First-principles data

Compound  Symmetry  measured  Method  Bulk elastic modulus [GPa]
Mg$_3$Sn  No. 194  -  PET-OMat-S (machine-learned potential)  42
Sr2Zn4TlIn  R-3m  -  PBE+D3  35
Ru$_5$Pt$_3$Ni$_2$  No. 10  -  MACE-MPA-0 (machine-learned potential)  279
SnGeS$_2$  No. 31  -  rVV10  31
Lu2HgS4  Fd-3m  -  MACE-MPA-0 (machine-learned potential)  60
CsYAg$_8$  No. 12  -  PET-OMat-S (machine-learned potential)  13
AlB2-type VB$_2$  No. 191  bulk modulus = 322 GPa  PBEsol  299
CaCd$_2$P$_2$  No. 164  -  r2SCAN  61
GeSi$_7$C$_8$  No. 156  -  r2SCAN  223
NbTiN$_2$  No. 156  -  PET-OMat-S (machine-learned potential)  209
Te  No. 51  Te (P3221): bulk modulus = 19 GPa  PBEsol  52
BiGaS$_3$  No. 11  -  PET-OMat-S (machine-learned potential)  18
C15 CaAl2  Fd-3m  bulk modulus = 47 GPa  PBEsol  59
L12 HfIr$_3$  -  bulk modulus = 297.9 GPa (sound velocity)  PBE  280
face-centered cubic Rh  -  bulk modulus = 270.4 GPa (300 K)  LDA  323
Mg4Si3GeN8  P1  -  SevenNet-0+D3(BJ) (machine-learned potential)  175
beta′-AgZn  -  -  PBEsol  114
PtIrNi$_2$Si$_2$  No. 156  -  PET-OMat-S (machine-learned potential)  167
LaSc$_2$S$_4$Cl  No. 123  -  PBE  57
CrMoN$_2$  No. 156  -  MACE-MPA-0 (machine-learned potential)  365
Nb2TiTaO8  Cm  -  PET-OMat-S (machine-learned potential)  161
B1 MgS  -  bulk modulus = 78.9 GPa (powder, high-pressure equation of state)  PET-OMat-S (machine-learned potential)  71
vacancy-ordered double perovskite Cs$_2$SnI$_6$  -  -  PBE  13
wurtzite AlSb  P63mc  AlSb (F-43m): bulk modulus = 58.2 GPa  PBE  49